Simulation summary

r²SCAN predicts that Ga$_2$Ca$_2$O$_5$ (Ima2, no. 46) has a calculated direct gap E$_g$^dir of 3.00 eV.

HSE06 predicts that scheelite-type PWO (I4$_1$/a, no. 88) has a calculated bandgap energy of 4.4 eV. Measurements on it find a band gap of 3.9 eV (scheelite).

r2SCAN+rVV10 predicts that ScHgAsI$_2$ (P3m1, no. 156) has a formation enthalpy of -0.8 eV atom⁻¹.

r2SCAN+rVV10 predicts that chalcopyrite SnMgP$_2$ has a volume of 25 Å3/atom.

r²SCAN gives HfZrO$_4$ (HZO) (P2$_1$, no. 4) a magnetic moment per atom of 0.0 Bohr magnetons per atom.

GGA-PBEsol gives HfSiS (P4/nmm) a resistivity of a square wire of width 8 nm at 300 K of 44.7 μΩ·cm.

GGA-PBEsol predicts that InIr$_2$Sc (Fm$\bar{3}$m, no. 225) has a magnetic moment per atom of 0.0 Bohr magnetons per atom.

r²SCAN gives KIO3 (I23) a volume of 18 Å3/atom. As measured, KIO3 (P1) has a volume of 17.78 Å³/atom (diffraction).

r2SCAN+rVV10 gives Ag4I3Br (Pm-3m) (gap: HSE06, wavelength: 589, thickness: 500) a calculated E$_P$ at the smallest direct gap of 0.34 eV.

r²SCAN gives CaTiO3 (R-3) (no spin) a theoretical density of 3.73 g/cc and an atomization energy per atom of 6.46 eV atom⁻¹. When CaTiO3 (Pnma) is measured, the density is 4.1 g/cm³ (293 K).

linear response in PBEsol predicts that Cu$_4$PdY (F$\bar{4}$3m, no. 216) has an electron-phonon coupling constant of 0.34.

r²SCAN gives Pd$_2$RhLi$_3$ (P$\bar{6}$m2, no. 187) a theoretical density of 6.89 g/cc, an energy above the lowest-energy combination of other phases of 9 meV/atom and a total density of states (TDOS) at E$_F$ of 0.46 per eV per atom.